DFT results

Calculations on Ga5Si (space group P-62m) with HSE06 yield an electronic density of states near the Fermi level (within about 0.2 eV) of 0.338 states/eV per atom.

With DD-r2SCANH, we obtain for Sc2AlN3 (space group C2/m) (shear strain of +0.75% between the [010] and [100] directions) a calculated energy gap of 1.5 eV.

Calculations on Cu4AlSn (space group F-43m) with PBEsol (remark: without LO-TO splitting) yield a highest optical phonon frequency at Γ of 332 1/cm.

Calculations on GaAlTe3 (space group Cmc2_1) with HSE06+D3(BJ) yield a cell volume per atom of 27 Å³ per atom.

Calculations on CaZn3Bi2N6 (space group P1) with r2SCAN yield a density of 6.925 g/cm³, an average distance from each atom to its closest neighbor of 2.064 Å, a lattice constant a of 5.559 Å, a cell parameter along the b axis of 6.032 Å, a unit-cell parameter c of 6.064 Å and an average distance from Zn to its 4 nearest neighbors of 2.053 Å.

With LDA, we obtain for Ca3Al2Te6 (space group R3) a calculated energy gap of 0.9 eV.

With HSE06, we obtain for SrCa2N2 (space group P-3m1) a calculated minimum vertical band gap of 2.949 eV.

Calculations on Ag2ZrF6 (space group P-31m) with r2SCAN+D3(BJ)-ATM (remark: without LO-TO splitting) yield a highest optical phonon frequency at Γ of 587 1/cm.

With LDA, we obtain for MgZrIrIn (space group F-43m) (+3% uniaxial strain along [110]) an E_strained − E_unstrained of 6.776 meV/atom and a σ (uniaxial, tension positive) of 4.301 GPa.

With PBEsol, we obtain for LiAgIn2Se4 (space group I-4) a Θ_D (elastic) of 182.3 K.

With rVV10, we obtain for GaB2As3 (space group Imm2) a cell volume per atom of 17 Å³ per atom.

Calculations on Zr3Cu4Ga2 (space group P-62m) with LDA yield an electronic density of states near the Fermi level (within about 0.2 eV) of 0.584 states/eV per atom.

Calculations on TiTa2W3 (space group P-3m1) with SCAN+rVV10 yield an electronic density of states near the Fermi level (within about 0.2 eV) of 0.982 states/eV per atom.

Calculations on CoGe (space group Pnma) (-3% biaxial strain in the (010) plane, other dimensions held) with MS-B86bl yield an electronic density of states near the Fermi level (within about 0.2 eV) of 0.726 states/eV per atom.

Calculations on ordered LaTe0.5S0.5 (space group P6_3/mmc) with PBEsol (remark: without LO-TO splitting) yield a highest optical phonon frequency at Γ of 279 1/cm.

Calculations on moganite (SiO2) (under biaxial strain of +1.5% in the (100) plane) with r2SCAN yield a cell volume per atom of 13 Å³ per atom. As measured, unstrained SiO2 (C2/c) has a volume of 12.67 Å³/atom (298 K, diffraction).

Calculations on CsKZnO2 (space group I4mm) with PBEsol yield a cell volume per atom of 23 Å³ per atom.

With optB88-vdW, we obtain for As4SeS3Cl4 (space group Cm) (remark: doubtful: it includes the strain energy of another functional's geometry) a ΔH_f of -0.5 eV/atom.

Calculations on ordered W0.5Mo0.5Pt (space group P4/mmm) with RPA@r2SCAN yield a ΔH_f of -0.2 eV/atom.

Calculations on Na2HgF5 (space group P4/mmm) with HSE06 yield a lowest zone-center optical phonon frequency (negative if imaginary) of -152.2 1/cm.

Calculations on Cu3Zn (space group P4/mmm) with SOGGA11 yield a calculated energy gap of 0.0 eV.

With LDA (VWN), we obtain for ordered Hf0.5Ti0.5SeTe (space group P2/m) (-1% axial strain in the [010] direction) an electronic density of states near the Fermi level (within about 0.2 eV) of 0.326 states/eV per atom.

With BLYP+D3, we obtain for ordered Mg0.4Zn0.6S0.8Te0.2 (space group R3m) a cell volume per atom of 23 Å³ per atom.

With MACE-MPA-0 (machine-learned potential), we obtain for ZnZrO3 (space group R3c) a lowest zone-center optical phonon frequency (negative if imaginary) of 53.01 1/cm.